Formula  Symmetry  Case  Theory  Remark  Result  measured
hexagonal La1 O2 Rb1  P6_3/mmc, No. 194  -  PBEsol  -  lowest zone-center optical phonon frequency (negative if imaginary) 36.67 cm^-1; average ε∞ 3.870; long-wavelength refractive index n∞ averaged over polarisation directions 1.967; birefringence (ne − no) -0.157  -
rhombohedral Al1 B2 Ga1 N4  R3m, No. 160  (0001) biaxial strain, ε = -0.5%  r2SCAN  -  energy relative to the unstrained structure 0.885 meV/atom; mean in-plane stress σ∥ (positive = tensile) -2.944 GPa  -
Ga4SiO8  C2/m  -  rev-vdW-DF2  -  calculated energy gap 2.72 eV  -
orthorhombic strontium stannate  Imma, No. 74  -  AM05  -  average ε∞ 4.260; long-wavelength refractive index n∞ averaged over polarisation directions 2.064  -
rhombohedral Rh5 Sn1  R32, No. 155  -  PBEsol  without LO-TO splitting  ω_max(Γ) 232 cm^-1  -
triclinic manganese thiochromite  P-1, No. 2  -  OFR2  -  calculated energy gap 0.43 eV  -
Cu2InN  R-3m  -  PBEsol  -  single-crystal elastic constant C13 85.95 GPa; single-crystal elastic constant C33 133.3 GPa; single-crystal elastic constant C44 29.66 GPa; ħω_p (directional average) 6.571 eV; Drude ħω_p (ab-plane component) 7.388 eV; directionally averaged resistivity–mean free path product 8.579 10⁻¹⁶ Ω m²  -
hexagonal Ba1 Ge1 Zn1  P-6m2, No. 187  -  PET-OMat-S (machine-learned potential)  -  single-crystal elastic constant C44 21.30 GPa; Poisson's ratio (Voigt–Reuss–Hill average) 0.237; isotropic aggregate VP 3.632 km/s; transverse sound velocity vt of the polycrystalline aggregate 2.132 km/s; Debye temperature from elastic constants 230.8 K  -
trigonal Ge1 S3 Sn1 Te1  P3m1, No. 156  (0001) biaxial strain, ε = -0.5%  HSE06+D3(BJ)  -  density of states within about 0.2 eV of the Fermi energy 0.205 states/eV per atom; energy relative to the unstrained structure 0.387 meV/atom; mean in-plane stress σ∥ (positive = tensile) -0.658 GPa  -
cubic Ba2 H6 Ru1  Fm-3m, No. 225  -  WC  without LO-TO splitting  ω_max(Γ) 1725 cm^-1  -
TiWCoCu  Pmmm  -  MACE-MPA-0 (machine-learned potential)  -  formation energy 0.05 eV atom⁻¹  -
V2CrMoPt8  Fmmm  -  GAM  not the ground state; doubtful  calculated energy gap 0.00 eV  -
B2Al2NAs2P  P1  -  HSE06  -  avg. distance from As to its 2 NNs 2.134 angstrom  -
tetragonal Cd1 Ga3  P4/mmm, No. 123  -  PET-OMAD-S (machine-learned potential)  -  volume 19.0 Å³/atom  -
hexagonal H1 I1 S1 Sr1  P6_3mc, No. 186  -  TPSS  doubtful  mh* (harmonic average over directions) 1.075 m_0  -
tetragonal Hf2 Hg1 Ti1  P4/mmm, No. 123  -  LDA  -  lowest zone-center optical phonon frequency (negative if imaginary) 82.50 cm^-1  -
AgNi2In  P63/mmc  -  WC  doubtful: the average over energy may be far from the value at the Fermi level itself, and can even change the other way  density of states within about 0.2 eV of the Fermi energy 0.664 states/eV per atom  -
trigonal Ba1 Bi1 O6 P1  P312, No. 149  at the lattice parameters of BaVBiO6  r²SCAN0+SOC  -  calculated lowest direct bandgap 3.458 eV  -
Ti2TaAl5  Pmmm  -  vdW-DF-cx  -  formation energy -0.37 eV atom⁻¹  -
RbRuF6  R-3m  -  r2SCAN  without LO-TO splitting  ω_max(Γ) 654 cm^-1  -
rhombohedral scandium(III) sulfide  R-3, No. 148  -  AM05  -  volume 21.3 Å³/atom  -
YZr2Rh  P4mm  -  PBEsol  -  formation energy -0.36 eV atom⁻¹  -
Co4PtNi  P6/mmm  at 3 GPa  HSE06  -  total magnetic moment per atom 1.54 μB per atom  -
orthorhombic Ag3 Au3 Pt2  Fmmm, No. 69  -  EAM (force field)  -  bulk modulus 161 GPa  -
orthorhombic Al2 B1 P3  Imm2, No. 44  (001) biaxial strain, ε = +0.75%  LDA  -  volume 17.0 Å³/atom  -
tetragonal B3 N2 P1  I-4m2, No. 119  -1.6% [110] uniaxial strain  PBEsol  -  volume 7.5 Å³/atom  -
molybdenum  -  (110) biaxial strain, ε = -1.6%  PBEsol  -  density of states within about 0.2 eV of the Fermi energy 0.626 states/eV per atom; average vF 8.088 10⁵ m/s; ħω_p (directional average) 9.014 eV; directionally averaged resistivity–mean free path product 5.720 10⁻¹⁶ Ω m²; energy relative to the unstrained structure 12.77 meV/atom; mean in-plane stress σ∥ (positive = tensile) -8.400 GPa  Mo (Im-3m): product of resistivity and mean free path 6.2 10⁻¹⁶ Ω m² (film, 295 K, by Fuchs' model, Fuchs-Sondheimer fit of resistivity against thickness); unstrained Mo (Im-3m): plasma energy 7.46 eV (by Drude fit to optical constants)
orthorhombic Ge1 Ni5  Cmmm, No. 65  -  r2SCAN  -  length of lattice vector a 3.556 angstrom; lattice constant b 10.43 angstrom; lattice constant c 3.519 angstrom; theoretical density 9.318 g/cm3; average nearest-neighbor distance ⟨dNN⟩ 2.467 angstrom  -
tetragonal Ru2 Y3 Zn1  P4/mmm, No. 123  -  HSE06  -  density of states within about 0.2 eV of the Fermi energy 0.575 states/eV per atom  -
rhombohedral K2 Rb2 Se1 Te1  R3m, No. 160  -  PBEsol  -  formation energy -1.02 eV atom⁻¹  -
LiHg2BSe4  I-4  -3% biaxial strain in the (001) plane  r2SCAN  without LO-TO splitting  ω_max(Γ) 578 cm^-1  -
orthorhombic Al3 Ga1 In1 P5  Imm2, No. 44  -  r2SCAN  -  length of lattice vector a 3.927 angstrom; lattice constant b 3.927 angstrom; lattice constant c 27.81 angstrom; theoretical density 3.255 g/cm3; average nearest-neighbor distance ⟨dNN⟩ 2.390 angstrom  -